Computed values

| Formula | Symmetry | Case | Method | Remark | Result | experimental value |
|---|---|---|---|---|---|---|
| KYCu2P2 | P-3m1 | - | PBEsol | - | resistivity at 300 K of a square wire 8 nm wide 55.7 μΩ cm | - |
| K2Sb4S7 | C2/c | - | HSE06 with spin-orbit coupling | - | excess of the least direct gap over the band gap by HSE06 with spin-orbit coupling 0.23 eV; narrowing of HSE06's band gap by spin-orbit coupling 0.02 eV | - |
| Ca3CdTe4 | #215 | - | r²SCAN, for one domain at 0 K | - | size of the longitudinal piezoelectric coefficient d along c 0.0 pC/N | - |
| Cu2InGaTe4 | I-4 | - | HSE06 | - | computed least direct gap 1.22 eV | Cu2InGaTe4 (alloy, I-42d): band gap 1.27 eV (film, optical absorption) |
| Y10Ga3Te3 | P-62m | - | r²SCAN+rVV10 | the magnetic order is undecided | magnetic moment 0.00 μB/atom | - |
| BaSr2Au2 | #148 | - | r2SCAN | - | volume 34.8 Å³/atom | - |
| Ta5Re3 | #229 | - | r2SCAN | - | shear modulus 129 GPa; Young's modulus 335 GPa | - |
| ZnMnFe4O8 | F-43m | - | HSE06 | - | computed least direct gap 1.74 eV | - |
| Ta5Ge3B(10-10) | #193 | - | r2SCAN | - | surface energy 1.98 J/m2 | - |
| Ge2Te3 | #162 | - | vdW-DF-cx | - | density 6.13 g/cm³; energy above competing phases 48 meV/atom; states at Fermi level 0.40 per eV per atom | - |
| TaMn3 | #156 | - | r2SCAN | - | formation energy -0.04 eV/atom | - |
| YbSe2 | #129 | - | r2SCAN | - | largest atomic moment 0.53 μB; magnetisation 0.11 T; size of the spin polarisation at Fermi level 88 %; lead of parallel spins over the best other order 14 meV per magnetic atom | - |
| GaSbTe(001) | #62 | - | r²SCAN+rVV10 | - | ionization potential 5.42 eV | - |
| La3Pd4Zn4 | #71 | - | Meep, on r²SCAN | - | wire-grid extinction ratio at 365 nm 26.3 dB; wire-grid transmittance at 365 nm 66 % | - |
| BeIn2O4 | #62 | - | r2SCAN | - | shear modulus 64 GPa; Young's modulus 170 GPa | - |
| CaGeTe2 | #166 | - | HSE06 | - | static dielectric constant 80.2 | - |
| U2IrC2 | #139 | - | r2SCAN | - | formation energy -0.46 eV/atom | - |
| Mg4ZnSe5 | #160 | temperature: 300, mass of: Mg, mass: 65.4 | Boltzmann equation in r²SCAN, with Mg's mass set to 65.4 | - | share of the lattice thermal conductivity that is tunnelling between modes at 300 K by the Boltzmann equation in r2SCAN, with one element's mass changed 1.48 %; share of the heat-carrying phonons' scattering that is by four-phonon collisions at 300 K by the Boltzmann equation in r2SCAN, with one element's mass changed 13.7 %; free path beyond which half of the heat is carried at 300 K by the Boltzmann equation in r2SCAN, with one element's mass changed 61.9 nm; lattice thermal conductivity along a at 300 K by the Boltzmann equation in r2SCAN, with one element's mass changed 12.94 W/(m K); lattice thermal conductivity along b at 300 K by the Boltzmann equation in r2SCAN, with one element's mass changed 12.94 W/(m K); lattice thermal conductivity along c at 300 K by the Boltzmann equation in r2SCAN, with one element's mass changed 10.30 W/(m K) | - |
| HfTi6Sn4 | #187 | - | r2SCAN | - | density 7.01 g/cm³; energy above competing phases 148 meV/atom; cohesive energy 4.58 eV/atom; states at Fermi level 0.65 per eV per atom | - |
| Ba4Ta2O9 | #189 | - | r²SCANh | - | volume 17.3 Å³/atom | Ba4Ta2O9 (P63/m): volume 17.83 Å³/atom (diffraction) |
| Mg3HfIr4 | #123 | - | r2SCAN | - | phonon-limited resistivity at 300 K along the best direction in r2SCAN 3.98 μΩ cm | - |
| PmMgIn2 | #123 | - | Meep, on r²SCAN+rVV10 | - | contrast of the mask's dense lines 92.2 %; mask's difference in best focus between two pitches 15.5 nm | - |
| MgOsF6 | R-3 | - | r2SCAN | the magnetic order is undecided | magnetic moment 0.25 μB/atom | - |
| CsTlCaO3 | Cmcm | - | r²SCAN, on the structure from r²SCAN0, of the electrons alone, at long wavelengths | - | refractive index in r2SCAN 1.992; birefringence in r2SCAN 0.069 | - |